Calculated properties

GGA-PBEsol gives AuCo2BiO4 (space group C2/m) a unit-cell edge length a of 13.18 Å, a unit-cell edge length b of 2.953 Å, a c-axis length of 4.954 Å, a mass density of 10.20 g cm⁻³, an average distance from each atom to its closest neighbor of 2.008 Å and a lattice parameter β (conventional cell) of 97.16 degrees.
GGA-PBEsol gives ordered In$_{0.5}$Al$_{0.5}$P$_{0.5}$Sb$_{0.5}$ (space group Pmm2) a unit-cell edge length a of 4.203 Å, a unit-cell edge length b of 4.271 Å, a c-axis length of 6.011 Å, a mass density of 4.533 g cm⁻³ and an average distance from each atom to its closest neighbor of 2.522 Å.
GGA-PBEsol predicts that a sheet of VSnSe4 has a unit-cell edge length a of 3.476 Å, a unit-cell edge length b of 6.578 Å, an average distance from each atom to its closest neighbor of 2.522 Å, a height difference Δz between the highest and lowest atoms of 3.120 Å, a minimum first-shell distance around Se of 2.469 Å and a longest center-to-vertex distance in the Se coordination polyhedron of 2.722 Å.
r²SCAN predicts that Nb3WO8 (space group Cmmm) (-0.75% biaxial strain in the (100) plane) has a unit-cell edge length a of 7.008 Å, a unit-cell edge length b of 6.973 Å, a c-axis length of 5.649 Å, a mass density of 7.105 g cm⁻³, an average distance from each atom to its closest neighbor of 1.985 Å and a minimum first-shell distance around O of 1.928 Å.
rev-vdW-DF2 gives ordered W$_{0.25}$Mo$_{0.75}$Se$_2$ (space group P$\bar{6}$m2) ((0001) plane strained biaxially by +0.5%) a unit-cell edge length a of 3.319 Å, a c-axis length of 26.02 Å, a mass density of 7.383 g cm⁻³, an average distance from each atom to its closest neighbor of 2.544 Å, a minimum first-shell distance around Mo of 2.543 Å and a longest center-to-vertex distance in the Mo coordination polyhedron of 2.543 Å.
GGA-PBEsol gives Ga5As4Sb (space group Cm) (-1.5% uniaxial strain along [010]) a unit-cell edge length a of 13.49 Å, a unit-cell edge length b of 4.012 Å, a c-axis length of 9.978 Å, a mass density of 5.428 g cm⁻³, an average distance from each atom to its closest neighbor of 2.462 Å and a minimum first-shell distance around Sb of 2.580 Å.
PBE+D3(BJ) gives MoTe2 (space group P21/m) a unit-cell edge length a of 6.337 Å, a unit-cell edge length b of 3.468 Å, a c-axis length of 13.27 Å, a mass density of 8.020 g cm⁻³, an average distance from each atom to its closest neighbor of 2.729 Å and a lattice parameter β (conventional cell) of 94.10 degrees. Experiment gives it a = 6.339, b = 3.466, c = 13.844 Å (1T' monoclinic, X-ray diffraction, on the paper's own axes) and a density of 7.67 g/cm³ (β, monoclinic).
GGA-PBE predicts that ordered Sn$_{0.5}$Si$_{0.5}$O$_2$ (space group Cmmm) (P = 4 GPa) has a unit-cell edge length a of 6.288 Å, a unit-cell edge length b of 6.455 Å, a c-axis length of 2.963 Å, a mass density of 5.820 g cm⁻³, an average distance from each atom to its closest neighbor of 1.843 Å and a minimum first-shell distance around Sn of 2.026 Å.
GGA-PBE gives Nd$_3$MnGaS$_7$ (space group P6$_3$) a unit-cell edge length a of 10.02 Å and a c-axis length of 6.157 Å. In the lab, Nd3MnGaS7 (P63) shows a = 9.91, c = 6.07 Å.
GGA-PBEsol gives TiTa$_2$AlCo$_8$ (space group P3m1) a unit-cell edge length a of 4.669 Å, a c-axis length of 7.601 Å, a mass density of 10.51 g cm⁻³ and an average distance from each atom to its closest neighbor of 2.435 Å.
GGA-PBE predicts that ordered Zr$_{0.25}$Ti$_{0.75}$O$_2$ (space group P2/m) ((100) plane strained biaxially by -3%) has a unit-cell edge length a of 4.870 Å, a unit-cell edge length b of 2.964 Å, a c-axis length of 9.133 Å, a mass density of 4.569 g cm⁻³, an average distance from each atom to its closest neighbor of 1.970 Å and a minimum first-shell distance around O of 1.952 Å.
GGA-PBE predicts that orthorhombic tridymite (SiO2) (space group C2221) (+1.5% uniaxial strain along [100]) has a unit-cell edge length a of 5.102 Å, a unit-cell edge length b of 8.903 Å, a mass density of 2.081 g cm⁻³, an average distance from each atom to its closest neighbor of 1.631 Å, a minimum first-shell distance around Si of 1.625 Å and a longest center-to-vertex distance in the Si coordination polyhedron of 1.637 Å. When SiO2 (C2221) is measured, a = 5.034, b = 8.755, c = 8.212 Å (diffraction, on the paper's own axes). When unstrained SiO2 (α-tridymite, C2221) is measured, the density is 2.26 g/cm³.
GGA-PBEsol gives AgInCuSn (space group Pm) (P = 4.5 GPa) a unit-cell edge length a of 5.396 Å, a unit-cell edge length b of 4.188 Å, a c-axis length of 6.554 Å, a mass density of 9.084 g cm⁻³, an average distance from each atom to its closest neighbor of 2.675 Å and a minimum first-shell distance around Ag of 2.653 Å.
r²SCAN+D3(BJ) predicts that Bi$_2$Sb$_4$Te$_9$ (space group P$\bar{3}$m1) ((0001) plane strained biaxially by -3%) has a unit-cell edge length a of 4.186 Å, a c-axis length of 32.15 Å, a mass density of 6.991 g cm⁻³, an average distance from each atom to its closest neighbor of 3.026 Å, a minimum first-shell distance around Te of 2.975 Å and a longest center-to-vertex distance in the Te coordination polyhedron of 3.218 Å.
GGA-PBE predicts that W$_6$ZnSiSe$_6$ (space group P$\bar{6}$) has a unit-cell edge length a of 8.285 Å, a c-axis length of 4.596 Å, a mass density of 10.15 g cm⁻³, an average distance from each atom to its closest neighbor of 2.672 Å, a minimum first-shell distance around W of 2.602 Å and a longest center-to-vertex distance in the W coordination polyhedron of 2.785 Å.
GGA-PBE gives Sn$_2$InTaO$_6$ (space group P4/mmm) a unit-cell edge length a of 4.108 Å, a c-axis length of 8.334 Å, a mass density of 7.429 g cm⁻³ and an average distance from each atom to its closest neighbor of 2.166 Å.
GGA-PBE predicts that YLuSe2F2 (space group R-3m, rhombohedral) (+1.6% isotropic strain within the (0001) plane) has a unit-cell edge length a of 4.102 Å, a c-axis length of 26.55 Å, a mass density of 5.922 g cm⁻³, an average distance from each atom to its closest neighbor of 2.603 Å, a minimum first-shell distance around F of 2.385 Å and a longest center-to-vertex distance in the F coordination polyhedron of 2.435 Å.
GGA-PBE predicts that ordered Ta$_{1.5}$Nb$_{0.5}$S$_5$ (space group P4mm) has a unit-cell edge length a of 6.510 Å, a c-axis length of 11.38 Å, a mass density of 3.292 g cm⁻³ and an average distance from each atom to its closest neighbor of 2.332 Å.
GGA-PBE predicts that PrNi$_5$Sn (space group P6$_3$/mmc) has a unit-cell edge length a of 4.930 Å and a c-axis length of 19.75 Å. Measurements on it find a = 4.909, c = 19.743 Å (1.5 K, neutron powder diffraction).
r²SCAN predicts that TiRu$_3$Al$_6$ (space group Amm2) (P = 5 GPa) has a unit-cell edge length a of 4.318 Å, a unit-cell edge length b of 4.315 Å, a c-axis length of 14.70 Å, a mass density of 6.219 g cm⁻³, an average distance from each atom to its closest neighbor of 2.548 Å and a minimum first-shell distance around Al of 2.492 Å.
GGA-PBE gives Pb2AlNbO6 (space group P4/mmm) a unit-cell edge length a of 3.984 Å, a c-axis length of 7.891 Å, a mass density of 8.355 g cm⁻³, an average distance from each atom to its closest neighbor of 2.107 Å, a minimum first-shell distance around Nb of 1.992 Å and a longest center-to-vertex distance in the Nb coordination polyhedron of 1.996 Å.
GGA-PBEsol gives La$_2$FeAlO$_6$ (space group R$\bar{3}$) a unit-cell edge length a of 5.363 Å, a c-axis length of 13.00 Å, a mass density of 7.027 g cm⁻³, an average distance from each atom to its closest neighbor of 2.007 Å, a minimum first-shell distance around La of 2.468 Å and a longest center-to-vertex distance in the La coordination polyhedron of 2.896 Å.
GGA-PBEsol gives thortveitite-type indium disilicate ((001) plane strained biaxially by -1%) a unit-cell edge length a of 6.567 Å, a unit-cell edge length b of 8.572 Å, a c-axis length of 4.776 Å, a mass density of 5.027 g cm⁻³, an average distance from each atom to its closest neighbor of 1.721 Å and a minimum first-shell distance around In of 2.116 Å. In the lab, In2Si2O7 (C2/m) shows a = 6.626, b = 8.604, c = 4.707 Å (single crystal, 300 K, single-crystal X-ray diffraction, on the paper's own axes). In the lab, unstrained In2Si2O7 (C2/m) shows a density of 5112 kg/m³.
r²SCAN gives ordered Si$_{0.5}$Ge$_{0.4}$Sn$_{0.1}$ (space group R3m) (P = 1 GPa) a unit-cell edge length a of 3.964 Å, a c-axis length of 48.83 Å, a mass density of 4.120 g cm⁻³, an average distance from each atom to its closest neighbor of 2.406 Å, a minimum first-shell distance around Ge of 2.389 Å and a longest center-to-vertex distance in the Ge coordination polyhedron of 2.530 Å.
PBE+D3(BJ) predicts that Mo3ReS8 (space group Imm2, orthorhombic) (-1.5% isotropic strain within the (010) plane) has a unit-cell edge length a of 3.086 Å, a unit-cell edge length b of 24.26 Å, a c-axis length of 5.371 Å, a mass density of 6.033 g cm⁻³, an average distance from each atom to its closest neighbor of 2.386 Å and a minimum first-shell distance around Re of 2.372 Å.
GGA-PBE predicts that CaMnSnO4 (space group Imma) (+2% uniaxial strain along [100]) has a unit-cell edge length a of 6.588 Å, a unit-cell edge length b of 6.515 Å, a c-axis length of 9.243 Å, a mass density of 4.650 g cm⁻³, an average distance from each atom to its closest neighbor of 2.140 Å and a minimum first-shell distance around Mn of 2.198 Å.
rev-vdW-DF2 predicts that Sn2AsBr (space group Amm2, orthorhombic) (+3% axial strain in the [100] direction) has a unit-cell edge length a of 4.383 Å, a unit-cell edge length b of 4.282 Å, a c-axis length of 11.98 Å, a mass density of 5.795 g cm⁻³, an average distance from each atom to its closest neighbor of 2.852 Å and a minimum first-shell distance around As of 2.635 Å.
GGA-PBEsol gives TaVN$_2$ (space group P4/mmm) a unit-cell edge length a of 3.017 Å, a c-axis length of 4.241 Å, a mass density of 11.18 g cm⁻³ and an average distance from each atom to its closest neighbor of 2.121 Å.
GGA-PBE gives RbCdGeAs$_2$ (space group P$\bar{1}$) (under uniaxial strain of -2.4% in the [100] direction) a unit-cell edge length a of 8.316 Å, a unit-cell edge length b of 8.724 Å, a c-axis length of 8.934 Å, a mass density of 4.823 g cm⁻³, an average distance from each atom to its closest neighbor of 2.722 Å and a minimum first-shell distance around Cd of 2.673 Å. When RbCdGeAs2 (P-1) is measured, a = 8.269, b = 8.452, c = 8.735 Å (single crystal, 173 K, single-crystal X-ray diffraction, on the paper's own axes).
GGA-PBEsol predicts that SrCaRu2O6 (space group P4/mmm) (at 12 GPa) has a unit-cell edge length a of 3.819 Å, a c-axis length of 7.633 Å, a mass density of 6.351 g cm⁻³, an average distance from each atom to its closest neighbor of 2.061 Å, a minimum first-shell distance around O of 1.895 Å and a longest center-to-vertex distance in the O coordination polyhedron of 1.921 Å.
GGA-PBE gives BeAu$_4$S$_6$ (space group R$\bar{3}$m) a unit-cell edge length a of 7.529 Å, a c-axis length of 15.97 Å, a mass density of 6.287 g cm⁻³ and an average distance from each atom to its closest neighbor of 2.403 Å.
PBE+U gives Ni$_6$PbO$_8$ (space group I4/m) a unit-cell edge length a of 6.698 Å and a c-axis length of 9.417 Å.